Compound	Symmetry	Case	Theory	Remark	Result	experiment
ordered Ge₀.₈Si₀.₂	#12	(100) surface, 5.7 Å thick hydrogen-passivated film	HSE06@PBE	-	calculated E_gap 2.35 eV	bulk Ge0.8Si0.2 (diamond, random alloy, Fd-3m): band gap = 0.85 eV (300 K)
ordered Sc₀.₅In₀.₅N	#141	(001) surface, slab thickness = 4.5 Å	LDA	-	work function Φ 4.21 eV	-
ZnZrO₃	#161	(112̄0) surface, slab thickness = 5.3 Å	LDA	-	conduction band minimum below the vacuum level 3.64 eV	-
L10 NiCu	#123	-	LDA	doubtful	electronic DOS in a window of about ±0.2 eV centered on the Fermi energy 1.137 states/eV per atom	-
Al₃PAs₂	#119	(100) surface, slab thickness = 7.9 Å	PET-OMat-S (machine-learned potential)	-	γ_surf 0.75 J/m^2	-
matlockite-type BaFI	P4/nmm	(100) surface, 6.9 Å film	SevenNet-0+D3(BJ) (machine-learned potential)	-	γ_surf 0.40 J/m^2	-
monoclinic HfO₂	#14	neutral vacant oxygen site (3-fold site), O-rich environment, 24 atoms per supercell	GGA-PBEsol	doubtful	energy of formation 6.69 eV	-
ordered MgHf₀.₅Ti₀.₅O₃	#123	-	LAK	doubtful	direction-averaged hole mass mh (harmonic mean) 1.545 m0	-
Ba₂CoO₄	#62	neutral vacant barium site (9-fold site), cell size N_atoms = 28	GGA-PBEsol	not the ground state	total magnetization of the cell 14 μB; largest single-site spin moment (m_max) 2.680 μB	-
PtPdSi₂	#99	aluminum atom occupying a silicon lattice site (next to 4 Pd and 2 Pt), 1 out of 16	GGA-PBE	-	substitutional energy -1.08 eV	-
α-quartz SiO2	P3221	(0001) surface, 5.5 Å film	BKS (force field)	-	γ_surf 3.59 J/m^2	SiO2 (quartz, P3121): mean surface energy = 0.78 J/m² (powder)
ZnTe	-	(101̄0) surface slab, ~11 Å thick	GGA-PBEsol	-	ionization potential 5.15 eV	-
TiW	#11	neutral vacant titanium site, cell size N_atoms = 32	GGA-PBEsol	-	electronic DOS in a window of about ±0.4 eV centered on the Fermi energy 1.216 states/eV per atom	-
VSnS₂Se₂	#12	2D slab, 1L	vdW-DF2	-	electronic DOS in a window of about ±0.2 eV centered on the Fermi energy 0.511 states/eV per atom; electron spin polarization in an energy window around EF 63.68 %; largest single-site spin moment (m_max) 1.076 μB	-
hexagonal La2O3	P-3m1	-	GGA-PBE	-	formation energy from the elements -3.41 eV/atom	formation enthalpy = -428.5 kcal/mol (298 K)
ordered Sn₀.₅Ge₀.₅O₂	#14	(001) surface, slab thickness = 9.8 Å	RPBE	doubtful: it includes the strain energy of another functional's geometry	γ_surf 1.02 J/m^2	-
VS₂	-	neutral vacant sulfur site in a sheet, cell size N_atoms = 36	GGA-PBEsol	doubtful	work function Φ 5.23 eV	-
ordered Hf₀.₅Zr₀.₅C	#187	(112̄0) surface, slab thickness = 6.7 Å	GGA-PBEsol	-	work function Φ 3.65 eV	-
α-CdSO₄	-	(100) surface, slab thickness = 9.9 Å	GGA-PBEsol	doubtful: it includes the strain energy of another functional's geometry	γ_surf 0.52 J/m^2	-
Hg₂ZnTe₃	#44	-	r²SCAN	-	V/N 33.0 Å^3/atom	-
CuCrBr₄	#10	tellurium atom occupying a bromine lattice site (next to 1 Cr and 2 Cu), 1 out of 16	vdW-DF-cx	-	electronic DOS in a window of about ±0.4 eV centered on the Fermi energy 0.545 states/eV per atom; electron spin polarization in an energy window around EF 59.15 %; total magnetization of the cell 11.01 μB; largest single-site spin moment (m_max) 3.143 μB	-
elpasolite Cs₂AgSbCl₆	-	-	PET-OMat-S (machine-learned potential)	-	V/N 31.9 Å^3/atom	volume = 30.32 Å³/atom (213 K, diffraction)
InGaS₃	#8	-	PET-OMAD-S (machine-learned potential)	-	B0 58 GPa	-
Li4C2PN3	Amm2	(110) surface, 4.0 Å film	GGA-PBEsol	-	ionization potential 4.94 eV	-
1T-PtSe₂	-	2D slab, 3 layers thick	PBE+D3(BJ)	-	mean nearest-neighbor separation 2.520 Å; distance between the outermost atomic planes 12.42 Å; average interlayer distance d 4.904 Å	-
L10-ordered PtFe	-	neutral vacant iron site, cell size N_atoms = 32	GGA-PBEsol	not the ground state	electronic DOS in a window of about ±0.4 eV centered on the Fermi energy 1.106 states/eV per atom; electron spin polarization in an energy window around EF -1.01 %; total magnetization of the cell 4.137 μB; largest single-site spin moment (m_max) 2.945 μB	-
zinc-blende SiGe	F-43m	-	LDA	-	calculated E_gap 0.47 eV	Si0.5Ge0.5 (alloy, amorphous): optical gap = 1.43 eV (film, hydrogenated a-Si,Ge:H, about 50 at.% Ge, magnetron sputtered, Tauc plot)
delta1-MoN	-	(112̄0) surface, slab thickness = 4.3 Å	GGA-PBE	-	electronic DOS in a window of about ±0.2 eV centered on the Fermi energy 0.755 states/eV per atom	-
PtNiSi₂	#99	(110) surface, slab thickness = 9.2 Å	GGA-PBE	doubtful: it includes the strain energy of another functional's geometry	γ_surf 0.75 J/m^2	-
HfCoNiSi2	I-4m2	(100) surface, 7.5 Å film	WC	doubtful: it includes the strain energy of another functional's geometry	γ_surf 2.50 J/m^2	-
CuPt-ordered InP₀.₅As₀.₅	-	(112̄0) surface, slab thickness = 6.3 Å	r²SCAN	-	ionization potential 5.27 eV	-
Sc₃Al	#194	(0001) surface, slab thickness = 9.9 Å	r2SCAN+rVV10	-	work function Φ 3.83 eV	-